First-principles data

Q: What does optB88-vdW give for TaMo<sub>3</sub>S<sub>5</sub>Se<sub>3</sub> [Pm] (+1.5% axial strain in the [001] direction)?
A: The average volume per atom is 20.3 Å3/atom.

Task: estimate the GFN1-xTB (tight binding) result for RuCo<sub>2</sub>NiSi<sub>8</sub> [Cmmm] ((001) biaxial strain, ε = +2%) (remark: doubtful: it relaxed to a cell whose proportions differ from the given one's by over 8%).
Answer: average volume per atom 15.0 Å3/atom

Task: estimate the SevenNet-0 (machine-learned potential) result for NbZr<sub>3</sub>C<sub>2</sub>Ge<sub>2</sub> [Cmm2].
Answer: average volume per atom 20.3 Å3/atom

Task: estimate the rev-vdW-DF2 result for CdCl2-type nickel chloride [R-3m].
Answer: average volume per atom 19.4 Å3/atom
Experimentally, it has a volume of 20.31 Å³/atom (diffraction).

Task: estimate the PBEsol result for Ti<sub>2</sub>N<sub>2</sub>O [Cmc2<sub>1</sub>].
Answer: average volume per atom 16.3 Å3/atom

Task: estimate the SevenNet-l3i5 (machine-learned potential) result for Cu2InGaSe4 [I-4].
Answer: average volume per atom 24.0 Å3/atom

Task: estimate the PET-MAD-S 1.6 (machine-learned potential) result for rock-salt rubidium bromide.
Answer: average volume per atom 41.7 Å3/atom
In experiments on it, the volume is 40.65 Å³/atom (diffraction).

Q: What does optB88-vdW+U give for Ba<sub>2</sub>PbHfO<sub>6</sub> [P4/mmm]?
A: The average volume per atom is 15.5 Å3/atom.

Task: estimate the PBEsol result for Pd<sub>3</sub>Ag<sub>3</sub>Sn<sub>2</sub> [Pmm2] ((100) biaxial strain, ε = -2.4%).
Answer: average volume per atom 16.3 Å3/atom

Q: What does MACE-MPA-0 (machine-learned potential) give for FeCoMn<sub>2</sub> [F-43m] ((111) biaxial strain, ε = +1%)?
A: The average volume per atom is 11.3 Å3/atom.

Task: estimate the PBE result for cesium tin(IV) iodide (Cs<sub>2</sub>SnI<sub>6</sub>) [Fm-3m].
Answer: average volume per atom 48.4 Å3/atom
In experiments on it, the volume is 43.67 Å³/atom (293 K, diffraction).

Task: estimate the PBE result for gallium niobate (GaNbO<sub>4</sub>) [Cmmm].
Answer: average volume per atom 11.3 Å3/atom
When GaNbO4 (C2) is measured, the volume is 12.59 Å³/atom (diffraction).